Computed values

| Crystal | Symmetry | Method | Result | experiment |
|---|---|---|---|---|
| K2Pt8Zn | R-3m, No. 166 | r²SCAN | ρ 14.58 g/cc; cohesive energy E_c 4.66 eV per atom; DOS at the Fermi level 0.52 per eV per atom | - |
| ZrPtSn | F-43m | r2SCAN+rVV10 | ρ 10.47 g/cc; energy above the convex hull of competing phases -252 meV per atom; cohesive energy E_c 6.34 eV per atom | - |
| Sr2NdBiO6 | P21/c | r²SCAN | ρ 6.65 g/cc; energy above the convex hull of competing phases -25 meV per atom | - |
| Nb3Te4Se2 | C2/m, No. 12 | rev-vdW-DF2 | ρ 7.00 g/cc; energy above the convex hull of competing phases 45 meV per atom; DOS at the Fermi level 0.45 per eV per atom | - |
| B3 aluminum arsenide | - | r²SCAN | ρ 3.70 g/cc; cohesive energy E_c 3.86 eV per atom | density = 3.76 g/cm³ (zincblende, calculated from lattice parameter), cohesive energy = 3.82 eV per atom (with the zero-point energy taken out) |
| LiMg2NiO4 | Cmce, No. 64 | r2SCAN+U | ρ 4.20 g/cc; energy above the convex hull of competing phases 14 meV per atom | - |
| Ba2Sc2O5 | P4/mbm, No. 127 | r²SCAN | ρ 5.23 g/cc; energy above the convex hull of competing phases 22 meV per atom; cohesive energy E_c 6.35 eV per atom | - |
| Li7VAs4 | C2/c | r2SCAN+rVV10 | ρ 3.13 g/cc; energy above the convex hull of competing phases -9 meV per atom; cohesive energy E_c 3.14 eV per atom | - |